{"compound": "TaNbC2", "space_group": "#187", "system": "-1.6% biaxial strain in the (0001) plane", "method": "r²SCAN+SOC", "theoretical band gap [eV]": 0.0}
{"compound": "c-Si", "method": "HSE", "theoretical band gap [eV]": 1.2, "experimental value": "band gap 1.14 eV (diamond, 298 K)"}
{"compound": "HfV2C2Si", "space_group": "#156", "system": "-3.6% biaxial strain in the (0001) plane, other dimensions held", "method": "AM05", "theoretical band gap [eV]": 0.0}
{"compound": "zabuyelite (Li2CO3)", "system": "-0.75% biaxial strain in the (100) plane", "method": "GGA-PBE", "theoretical band gap [eV]": 5.1, "experimental value": "unstrained Li2CO3 (C2/c): optical gap 7.5 eV (roughly, between 7.1 and 7.6 eV by the onset's assumed shape, at 295 K, by reflection electron energy loss spectroscopy)"}
{"compound": "Pb6SeS5", "space_group": "#12", "system": "+1.5% biaxial strain in the (010) plane", "method": "GGA-PBE", "theoretical band gap [eV]": 0.4}
{"compound": "SnSi5C6", "space_group": "Pm", "system": "-1.5% biaxial strain in the (001) plane", "method": "PBE0@PBE", "theoretical band gap [eV]": 2.3}
{"compound": "MgSn2O4", "space_group": "#74", "method": "PBE0@PBE", "theoretical band gap [eV]": 2.2}
{"compound": "GaAl5P6", "space_group": "#156", "method": "HSE06@PBE", "theoretical band gap [eV]": 2.2}